formula & symmetry & system & experiment & functional & remark & result \\
\hline
HfO2 & Pbcn & temperature: 300 & HfO2 (phase not stated): thermal conductivity 1.14 W/(m K) (298 to 698 K) & Boltzmann equation in r2SCAN & - & directionally averaged lattice thermal conductivity κ$_{L}$ at 300 K from the r2SCAN phonon BTE 13.26 W/m-K; κ$_{lat}$ along the lowest-conductivity axis (T = 300 K, BTE, r²SCAN) 9.67 W/m-K; r2SCAN Boltzmann-transport lattice thermal conductivity anisotropy (highest/lowest direction) at 300 K 1.57; r2SCAN BTE mode-averaged phonon linewidth normalized by frequency at 300 K 1.34 %; coherence fraction κ$_{C}$/(κ$_{P}$ + κ$_{C}$) at 300 K from r2SCAN BTE calculations 2.43 % \\
2H delafossite CuAlO$_{2}$ & - & temperature: 300 & CuAlO2 (delafossite, R-3m): thermal conductivity 3.5 W/(m K) (298 K, bulk material) & Boltzmann equation in r2SCAN & - & directionally averaged lattice thermal conductivity κ$_{L}$ at 300 K from the r2SCAN phonon BTE 63.76 W/m-K; κ$_{lat}$ along the lowest-conductivity axis (T = 300 K, BTE, r²SCAN) 55.58 W/m-K; r2SCAN Boltzmann-transport lattice thermal conductivity anisotropy (highest/lowest direction) at 300 K 1.44; r2SCAN BTE mode-averaged phonon linewidth normalized by frequency at 300 K 1.28 %; coherence fraction κ$_{C}$/(κ$_{P}$ + κ$_{C}$) at 300 K from r2SCAN BTE calculations 0.34 % \\
Y$_{2}$CF$_{2}$ & P$\bar{3}$m1, no. 164 & temperature: 300, grain: 20 & - & Boltzmann equation in r2SCAN & - & directionally averaged lattice thermal conductivity κ$_{L}$ at 300 K from the r2SCAN phonon BTE 7.62 W/m-K; κ$_{lat}$ along the lowest-conductivity axis (T = 300 K, BTE, r²SCAN) 5.44 W/m-K; r2SCAN Boltzmann-transport lattice thermal conductivity anisotropy (highest/lowest direction) at 300 K 1.60; r2SCAN BTE mode-averaged phonon linewidth normalized by frequency at 300 K 2.20 %; coherence fraction κ$_{C}$/(κ$_{P}$ + κ$_{C}$) at 300 K from r2SCAN BTE calculations 3.00 %; mean phonon thermal conductivity κ$_{ph}$ at 300 K and 20 nm grain size calculated with the r2SCAN functional 3.8 W/m-K \\
scheelite-type CeGeO$_{4}$ & - & temperature: 300 & - & Boltzmann equation in r2SCAN & - & directionally averaged lattice thermal conductivity κ$_{L}$ at 300 K from the r2SCAN phonon BTE 7.06 W/m-K; r2SCAN phonon thermal conductivity κ$_{ph}$ in the direction of poorest heat conduction at 300 K 6.10 W/m-K; r2SCAN Boltzmann-transport lattice thermal conductivity anisotropy (highest/lowest direction) at 300 K 1.23; r2SCAN BTE mode-averaged phonon linewidth normalized by frequency at 300 K 1.48 %; coherence fraction κ$_{C}$/(κ$_{P}$ + κ$_{C}$) at 300 K from r2SCAN BTE calculations 5.13 % \\
PbSn$_{2}$Te$_{3}$ & Cmc2$_{1}$, no. 36 & temperature: 300 & - & Boltzmann equation in r2SCAN+rVV10 & - & directionally averaged lattice thermal conductivity κ$_{L}$ at 300 K from the r2SCAN phonon BTE 0.80 W/m-K; κ$_{lat}$ along the lowest-conductivity axis (T = 300 K, BTE, r²SCAN) 0.50 W/m-K; r2SCAN Boltzmann-transport lattice thermal conductivity anisotropy (highest/lowest direction) at 300 K 1.98; r2SCAN BTE mode-averaged phonon linewidth normalized by frequency at 300 K 3.14 %; coherence fraction κ$_{C}$/(κ$_{P}$ + κ$_{C}$) at 300 K from r2SCAN BTE calculations 17.44 % \\
ordered Mg$_{0.5}$Cd$_{0.5}$S & P3m1, no. 156 & temperature: 300 & - & Boltzmann equation in r2SCAN+rVV10 & - & directionally averaged lattice thermal conductivity κ$_{L}$ at 300 K from the r2SCAN phonon BTE 8.45 W/m-K; κ$_{lat}$ along the lowest-conductivity axis (T = 300 K, r2SCAN+rVV10) 2.94 W/m-K; κ$_{L}$,max/κ$_{L}$,min (r2SCAN+vdW, 300 K) 3.8; mode-averaged phonon linewidth normalized by frequency at 300 K in r2SCAN with van der Waals corrections 1.0 %; coherence fraction κ$_{C}$/(κ$_{P}$ + κ$_{C}$) at 300 K from r2SCAN BTE calculations 1.63 % \\
MnGe$_{2}$O$_{6}$ & P4$_{2}$/mnm, no. 136 & temperature: 300, grain: 20 & - & Boltzmann equation in r2SCAN & without scattering by spins & directionally averaged lattice thermal conductivity κ$_{L}$ at 300 K from the r2SCAN phonon BTE 35.66 W/m-K; κ$_{lat}$ along the lowest-conductivity axis (T = 300 K, BTE, r²SCAN) 31.45 W/m-K; r2SCAN Boltzmann-transport lattice thermal conductivity anisotropy (highest/lowest direction) at 300 K 1.40; mean phonon thermal conductivity κ$_{ph}$ at 300 K and 20 nm grain size calculated with the r2SCAN functional 10.1 W/m-K \\
LiCd$_{5}$As$_{3}$Se & Ibca, no. 73 & temperature: 300 & - & Boltzmann equation in r2SCAN+rVV10 & - & directionally averaged lattice thermal conductivity κ$_{L}$ at 300 K from the r2SCAN phonon BTE 0.49 W/m-K; κ$_{lat}$ along the lowest-conductivity axis (T = 300 K, BTE, r²SCAN) 0.42 W/m-K; r2SCAN Boltzmann-transport lattice thermal conductivity anisotropy (highest/lowest direction) at 300 K 1.34; mode-averaged phonon linewidth normalized by frequency at 300 K in r2SCAN with van der Waals corrections 6.4 %; coherence fraction κ$_{C}$/(κ$_{P}$ + κ$_{C}$) at 300 K in vdW-corrected r2SCAN 48 % \\
ZnGa$_{2}$GeN$_{4}$ & I$\bar{4}$, no. 82 & temperature: 300, grain: 20 & - & Boltzmann equation in r2SCAN & - & directionally averaged lattice thermal conductivity κ$_{L}$ at 300 K from the r2SCAN phonon BTE 86.76 W/m-K; κ$_{lat}$ along the lowest-conductivity axis (T = 300 K, BTE, r²SCAN) 85.11 W/m-K; r2SCAN Boltzmann-transport lattice thermal conductivity anisotropy (highest/lowest direction) at 300 K 1.03; r2SCAN BTE mode-averaged phonon linewidth normalized by frequency at 300 K 0.32 %; coherence fraction κ$_{C}$/(κ$_{P}$ + κ$_{C}$) at 300 K from r2SCAN BTE calculations 0.15 %; mean phonon thermal conductivity κ$_{ph}$ at 300 K and 20 nm grain size calculated with the r2SCAN functional 10.8 W/m-K \\
Sr$_{3}$Hg$_{3}$Sb$_{4}$ & I$\bar{4}$3d, no. 220 & temperature: 300 & - & Boltzmann equation in r2SCAN & - & directionally averaged lattice thermal conductivity κ$_{L}$ at 300 K from the r2SCAN phonon BTE 0.43 W/m-K; κ$_{lat}$ along the lowest-conductivity axis (T = 300 K, BTE, r²SCAN) 0.43 W/m-K; r2SCAN Boltzmann-transport lattice thermal conductivity anisotropy (highest/lowest direction) at 300 K 1.00; r2SCAN BTE mode-averaged phonon linewidth normalized by frequency at 300 K 4.25 %; coherence fraction κ$_{C}$/(κ$_{P}$ + κ$_{C}$) at 300 K from r2SCAN BTE calculations 28.47 % \\
Hg$_{2}$CdZnS$_{4}$ & P$\bar{4}$2m, no. 111 & temperature: 300 & - & Boltzmann equation in r2SCAN+rVV10 & - & directionally averaged lattice thermal conductivity κ$_{L}$ at 300 K from the r2SCAN phonon BTE 1.04 W/m-K; κ$_{lat}$ along the lowest-conductivity axis (T = 300 K, BTE, r²SCAN) 0.73 W/m-K; r2SCAN Boltzmann-transport lattice thermal conductivity anisotropy (highest/lowest direction) at 300 K 1.61; mode-averaged phonon linewidth normalized by frequency at 300 K in r2SCAN with van der Waals corrections 4.3 %; coherence fraction κ$_{C}$/(κ$_{P}$ + κ$_{C}$) at 300 K from r2SCAN BTE calculations 12.66 % \\
antiperovskite Li$_{3}$HTe & - & temperature: 300 & - & Boltzmann equation in r2SCAN & - & directionally averaged lattice thermal conductivity κ$_{L}$ at 300 K from the r2SCAN phonon BTE 2.16 W/m-K; κ$_{lat}$ along the lowest-conductivity axis (T = 300 K, BTE, r²SCAN) 2.16 W/m-K; r2SCAN Boltzmann-transport lattice thermal conductivity anisotropy (highest/lowest direction) at 300 K 1.00; r2SCAN BTE mode-averaged phonon linewidth normalized by frequency at 300 K 7.50 %; coherence fraction κ$_{C}$/(κ$_{P}$ + κ$_{C}$) at 300 K from r2SCAN BTE calculations 14.00 % \\
LiCrO2 & Pnma & temperature: 300, grain: 20 & - & Boltzmann equation in r2SCAN & without scattering by spins & directionally averaged lattice thermal conductivity κ$_{L}$ at 300 K from the r2SCAN phonon BTE 14.59 W/m-K; κ$_{lat}$ along the lowest-conductivity axis (T = 300 K, BTE, r²SCAN) 11.80 W/m-K; r2SCAN Boltzmann-transport lattice thermal conductivity anisotropy (highest/lowest direction) at 300 K 1.67; average lattice thermal conductivity at 300 K for a grain size of 20 nm (BTE, r2SCAN) 6.64 W/m-K \\
SrZnGaSi$_{5}$As$_{2}$ & P$\bar{3}$m1, no. 164 & temperature: 300 & - & Boltzmann equation in r2SCAN & - & directionally averaged lattice thermal conductivity κ$_{L}$ at 300 K from the r2SCAN phonon BTE 12.02 W/m-K; r2SCAN phonon thermal conductivity κ$_{ph}$ in the direction of poorest heat conduction at 300 K 2.63 W/m-K; r2SCAN anisotropy ratio (max/min) of the lattice thermal conductivity κ$_{L}$ at 300 K 6.3; mean phonon Γ/ω (r2SCAN, 300 K) 0.8 %; coherence fraction κ$_{C}$/(κ$_{P}$ + κ$_{C}$) at 300 K from r2SCAN BTE calculations 2.70 % \\
Ag$_{2}$ZnGeTe$_{4}$ & I$\bar{4}$, no. 82 & temperature: 300 & - & Boltzmann equation in r2SCAN+rVV10 & - & directionally averaged lattice thermal conductivity κ$_{L}$ at 300 K from the r2SCAN phonon BTE 1.24 W/m-K; κ$_{lat}$ along the lowest-conductivity axis (T = 300 K, BTE, r²SCAN) 1.19 W/m-K; r2SCAN Boltzmann-transport lattice thermal conductivity anisotropy (highest/lowest direction) at 300 K 1.06; r2SCAN BTE mode-averaged phonon linewidth normalized by frequency at 300 K 4.02 %; coherence fraction κ$_{C}$/(κ$_{P}$ + κ$_{C}$) at 300 K from r2SCAN BTE calculations 7.28 % \\
Ba$_{2}$ZnN$_{2}$ & I4/mmm, no. 139 & temperature: 300 & - & Boltzmann equation in r2SCAN & - & directionally averaged lattice thermal conductivity κ$_{L}$ at 300 K from the r2SCAN phonon BTE 2.78 W/m-K; κ$_{lat}$ along the lowest-conductivity axis (T = 300 K, BTE, r²SCAN) 2.56 W/m-K; r2SCAN Boltzmann-transport lattice thermal conductivity anisotropy (highest/lowest direction) at 300 K 1.26; r2SCAN BTE mode-averaged phonon linewidth normalized by frequency at 300 K 4.39 %; coherence fraction κ$_{C}$/(κ$_{P}$ + κ$_{C}$) at 300 K from r2SCAN BTE calculations 6.70 % \\
Cu3TaTe4 & P-43m & temperature: 300 & - & Boltzmann equation in r2SCAN+rVV10 & - & directionally averaged lattice thermal conductivity κ$_{L}$ at 300 K from the r2SCAN phonon BTE 5.06 W/m-K; κ$_{lat}$ along the lowest-conductivity axis (T = 300 K, BTE, r²SCAN) 5.06 W/m-K; r2SCAN Boltzmann-transport lattice thermal conductivity anisotropy (highest/lowest direction) at 300 K 1.00; r2SCAN BTE mode-averaged phonon linewidth normalized by frequency at 300 K 1.03 %; coherence fraction κ$_{C}$/(κ$_{P}$ + κ$_{C}$) at 300 K from r2SCAN BTE calculations 1.03 % \\
ordered Ge$_{0.1}$Si$_{0.9}$C & P3m1, no. 156 & temperature: 300 & - & Boltzmann equation in r2SCAN & - & directionally averaged lattice thermal conductivity κ$_{L}$ at 300 K from the r2SCAN phonon BTE 224.97 W/m-K; r2SCAN phonon thermal conductivity κ$_{ph}$ in the direction of poorest heat conduction at 300 K 121.98 W/m-K; r2SCAN anisotropy ratio (max/min) of the lattice thermal conductivity κ$_{L}$ at 300 K 2.3; mean phonon Γ/ω (r2SCAN, 300 K) 0.1 %; coherence fraction κ$_{C}$/(κ$_{P}$ + κ$_{C}$) at 300 K from r2SCAN BTE calculations 0.07 % \\
Ba$_{7}$Cd$_{2}$Zn$_{4}$Hf$_{4}$O$_{21}$ & I$\bar{4}$m2, no. 119 & temperature: 300 & - & Boltzmann equation in r2SCAN & - & directionally averaged lattice thermal conductivity κ$_{L}$ at 300 K from the r2SCAN phonon BTE 1.47 W/m-K; κ$_{lat}$ along the lowest-conductivity axis (T = 300 K, BTE, r²SCAN) 1.41 W/m-K; r2SCAN Boltzmann-transport lattice thermal conductivity anisotropy (highest/lowest direction) at 300 K 1.06; mean phonon Γ/ω (r2SCAN, 300 K) 3.4 %; coherence fraction κ$_{C}$/(κ$_{P}$ + κ$_{C}$) at 300 K from r2SCAN BTE calculations 27.37 % \\
BaCu2GeTe4 & P3121 & temperature: 300 & - & Boltzmann equation in r2SCAN+rVV10 & - & directionally averaged lattice thermal conductivity κ$_{L}$ at 300 K from the r2SCAN phonon BTE 1.04 W/m-K; κ$_{lat}$ along the lowest-conductivity axis (T = 300 K, BTE, r²SCAN) 1.03 W/m-K; r2SCAN Boltzmann-transport lattice thermal conductivity anisotropy (highest/lowest direction) at 300 K 1.02; r2SCAN BTE mode-averaged phonon linewidth normalized by frequency at 300 K 2.85 %; coherence fraction κ$_{C}$/(κ$_{P}$ + κ$_{C}$) at 300 K from r2SCAN BTE calculations 16.13 % \\
thortveitite-type Sc$_{2}$Si$_{2}$O$_{7}$ & - & temperature: 300 & thermal conductivity 9.3 W/(m K) (polycrystal, 295 K, steady-state thermoreflectance) & Boltzmann equation in r2SCAN & - & directionally averaged lattice thermal conductivity κ$_{L}$ at 300 K from the r2SCAN phonon BTE 10.17 W/m-K; κ$_{lat}$ along the lowest-conductivity axis (T = 300 K, BTE, r²SCAN) 9.27 W/m-K; r2SCAN Boltzmann-transport lattice thermal conductivity anisotropy (highest/lowest direction) at 300 K 1.17; r2SCAN BTE mode-averaged phonon linewidth normalized by frequency at 300 K 1.74 %; coherence fraction κ$_{C}$/(κ$_{P}$ + κ$_{C}$) at 300 K from r2SCAN BTE calculations 4.09 % \\
AgCuMgGeTe$_{4}$ & I$\bar{4}$, no. 82 & temperature: 300 & - & Boltzmann equation in r2SCAN & - & directionally averaged lattice thermal conductivity κ$_{L}$ at 300 K from the r2SCAN phonon BTE 2.43 W/m-K; κ$_{lat}$ along the lowest-conductivity axis (T = 300 K, BTE, r²SCAN) 2.29 W/m-K; r2SCAN Boltzmann-transport lattice thermal conductivity anisotropy (highest/lowest direction) at 300 K 1.09; r2SCAN BTE mode-averaged phonon linewidth normalized by frequency at 300 K 2.34 %; coherence fraction κ$_{C}$/(κ$_{P}$ + κ$_{C}$) at 300 K from r2SCAN BTE calculations 2.81 % \\
MgZnAsBr & P$\bar{3}$m1, no. 164 & temperature: 300 & - & Boltzmann equation in r2SCAN+rVV10 & - & directionally averaged lattice thermal conductivity κ$_{L}$ at 300 K from the r2SCAN phonon BTE 2.02 W/m-K; r2SCAN BTE mode-averaged phonon linewidth normalized by frequency at 300 K 5.24 %; coherence fraction κ$_{C}$/(κ$_{P}$ + κ$_{C}$) at 300 K from r2SCAN BTE calculations 11.37 % \\
Ga2Te5 & I4/m & temperature: 300 & - & Boltzmann equation in r2SCAN+rVV10 & - & directionally averaged lattice thermal conductivity κ$_{L}$ at 300 K from the r2SCAN phonon BTE 3.12 W/m-K; κ$_{lat}$ along the lowest-conductivity axis (T = 300 K, BTE, r²SCAN) 2.55 W/m-K; r2SCAN Boltzmann-transport lattice thermal conductivity anisotropy (highest/lowest direction) at 300 K 1.66; r2SCAN BTE mode-averaged phonon linewidth normalized by frequency at 300 K 1.16 %; coherence fraction κ$_{C}$/(κ$_{P}$ + κ$_{C}$) at 300 K from r2SCAN BTE calculations 1.54 % \\